In the lab, WS2 (P63/mmc) shows a highest zone-centre phonon of 438.3 cm⁻¹ (powder, 300 K, infrared reflectance). According to PET-OMAD-S+D3(BJ) (machine-learned potential), 3R-WS2 (remark: without LO-TO splitting) has a top zone-centre optical mode of 432 cm-1. According to HSE06 hybrid DFT, tetragonal Co2IrSi3 (space group P4/mmm, No. 123) (with the lattice vectors of Ru2IrSi3) (remark: without LO-TO splitting) has a top zone-centre optical mode of 360 cm-1.